PET-MAD-S 1.6 (machine-learned potential) predicts that TiTaNbN3 (space group C2/m) has a heat of formation of -1.4 eV per atom.

rev-vdW-DF2 gives 2H-tungsten diselenide (biaxial ε_∥ = -0.75%, (0001) plane) a relative change in the (0001) interplanar spacing of 0.339 %.

PBE gives Nb6CN2 (space group P-3m1) (-3% biaxial strain in the (0001) plane, other dimensions held) (remark: doubtful: the average over energy may be far from the value at the Fermi level itself, and can even change the other way) a density of states N(E) averaged over approximately E_F ± 0.2 eV of 0.430 states/eV per atom.

r2SCAN gives hexagonal RbAg4In6 (space group P-6m2) (2 GPa) a density of states N(E) averaged over approximately E_F ± 0.4 eV of 0.297 states/eV per atom.

SevenNet-0 (machine-learned potential) gives ThSbSe (space group P4/nmm) (on the lattice of ThSbTe) an incompressibility of 49 GPa.

PBE predicts that α-chromia (under biaxial strain of +1% in the (11-20) plane, other dimensions fixed) has a largest local magnetic moment (spin contribution) of 2.842 Bohr magnetons. Measurements on unstrained Cr2O3 (corundum, R-3c) find an ordered moment of 2.76 μB (for Cr, extrapolated to 0 K).

PBE gives trigonal Lu2Ge2O5 (space group P-3m1) (2 GPa) a direction-averaged hole mass m_h (harmonic mean) of 1.579 m_e.

r2SCAN gives tetragonal Ba3Sn2 (space group P43212) (under uniaxial strain of -1% in the [001] direction) a length of lattice vector a of 6.685 Å, a lattice constant c of 17.88 Å, a density ρ of 5.398 g/cm³, an average nearest-neighbor distance of 3.336 Å, a min. Ba–1NN distance of 3.541 Å and a first-shell Ba bond distance (max.) of 4.655 Å.

rigid-ion Morse (force field) predicts that orthorhombic MgZr2O5 (space group Cmcm) (remark: without LO-TO splitting) has a maximum zone-center phonon frequency (no LO-TO splitting) of 899 cm-1.

LDA predicts that rhombohedral Pd3Cu3Sn2 (space group R-3m) has a density of states N(E) averaged over approximately E_F ± 0.2 eV of 0.341 states/eV per atom.

MACE-MPA-0+D3(BJ) (machine-learned potential) predicts that orthorhombic bismuth selenide (space group Pnma) (biaxial ε_∥ = -0.8%, (010) plane) has an E_strained − E_unstrained of 0.660 meV/atom and a mean in-plane normal stress in the tension-positive convention of -0.479 GPa.

HSEsol predicts that tetragonal ordered Ba0.5Ca0.5SnO3 (space group P4/mmm) (lattice fixed to that of BaCaTi2O6) has a calculated bandgap of 4.8 eV.

MACE-MPA-0 (machine-learned potential) gives tetragonal Pb3Ti2SnO9 (space group P4/mmm) (6 GPa) an atomic volume of 13 Å3/atom.

RPBE gives elpasolite cesium sodium lanthanum chloride a heat of formation of -2.4 eV per atom. Experimentally, Cs2NaLaCl6 (Fm-3m) has a formation enthalpy of -2391 kJ/mol (ideal cryolite (elpasolite), cubic, single crystal, 298 K, solution calorimetry with thermochemical cycle).

RPBE predicts that monoclinic CsAlSiO4 (space group C2) (remark: doubtful: it includes the strain energy of another functional's geometry) has a total energy with respect to the Pna21-ordered phase of 15.35 meV/atom.

PET-OMat-S (machine-learned potential) predicts that AgCuPt (space group P3m1) has a minimum optical phonon frequency ω_min at the Γ point (imaginary modes negative) of 65.22 cm-1.